Calculated properties

Compound  Space group  System  Theory  Remark  Result  lab value
LiNaRb2Te2  P-4m2  on the lattice of Cs2NaLiTe2  PBEsol  -  calculated smallest direct gap 1.915 eV  -
GaIn2Sb3  Cmc21  -  PBEsol  -  bulk modulus 45 GPa  -
GaP  P-6m2  -  optB88-vdW  -  average volume per atom 18 Å3/atom  GaP (F-43m): volume = 20.24 Å³/atom (diffraction)
V3Nb5  P4/mmm  -  r²SCAN  -  average volume per atom 16 Å3/atom  -
Mo3Sb  Pm-3n  -  PBEsol  -  average volume per atom 16 Å3/atom  -
Mo2IrSi3  P4/mmm  +2% biaxial strain in the (110) plane  PBEsol+DMFT  -  maximum dynamically screened moment of a d shell in the paramagnetic state 0.130 Bohr magnetons; maximum instantaneous local moment of a d shell 1.736 Bohr magnetons; QP mass enhancement 1.115  -
GaAlSc  Cmcm  -  PBEsol  -  electron-phonon resistivity at 300 K 25 μΩ·cm  -
Ag2Sr2AsPO8  Amm2  +2% uniaxial strain along [010], other dimensions held  PET-MAD-S 1.6 (machine-learned potential)  -  strain-induced change in total energy 2.432 meV per atom; uniaxial stress σ (positive in tension) 2.611 GPa  -
AgPdAl2  Fm-3m  -  EAM (force field)  -  elastic stiffness c11 66.03 GPa; elastic stiffness c12 90.97 GPa; elastic stiffness c44 41.38 GPa  -
CeIrSi3  I4mm  on the lattice of LuIrSi3  PBEsol+U  -  density of states within about 0.2 eV of the Fermi energy 1.132 states/eV per atom  -
SnWMoSe6  Cm  on the lattice of SnWMoS6  LDA  -  calculated E_gap 0.0 eV  -
TiPtGeSi  Pmn21  -  PBEsol  -  average volume per atom 16 Å3/atom  -
CdMgSTe  P3m1  +0.5% uniaxial strain along [0001]  r²SCAN  without LO-TO splitting  highest-frequency Γ mode without LO–TO splitting 343 cm-1  -
NaCd2InBr6  R3  -  PBEsol  -  relative permittivity εr (electronic contribution, averaged over directions) 4.790; directionally averaged long-wavelength refractive index 2.188  -
GaFe5  C2/m  +1.6% uniaxial strain along [010]  PBEsol  -  average volume per atom 11 Å3/atom  -
SrAuCuSi2  I-4m2  -  PET-OMAD-S (machine-learned potential)  -  lowest zone-centre optic mode frequency (negative when imaginary) 69.84 cm-1  -
Rb2AgTlI4  P2/m  on the lattice of Rb2KTlI4  SevenNet-0+D3(BJ) (machine-learned potential)  -  lowest zone-centre optic mode frequency (negative when imaginary) -40.33 cm-1  -
GaAl3PN2As  Pm  -  HSE06  -  ω_max(Γ) of the simulation cell 696.2 cm-1; enthalpy of mixing ΔH_mix from the Pm end members GaAl3N3As and GaAl3P3As 10.91 meV per atom  -
SnPbO3  C2/m  -  CHGNet 0.3.0 (machine-learned potential)  -  average volume per atom 15 Å3/atom  SnPbO3 (Fd-3m): volume = 15.39 Å³/atom (diffraction)
PdCo8  I4/mmm  +1% biaxial strain in the (001) plane  MEAM (force field)  without LO-TO splitting  highest-frequency Γ mode without LO–TO splitting 298 cm-1  -
RhPt3  P-6m2  -  r2SCAN+rVV10  -  heat of formation 0.0 eV/atom  -
PtPdW  Cmcm  +2.4% biaxial strain in the (100) plane  EAM (force field)  -  strain-induced change in total energy 15.68 meV per atom; average in-plane normal stress (+ tensile, − compressive) 6.379 GPa  -
SnInTe3  P-31m  -  rVV10  -  heat of formation -0.2 eV/atom  -
PbCsSb  P3m1  -  PBEsol  -  ω_max(Γ) of the simulation cell 133.8 cm-1  -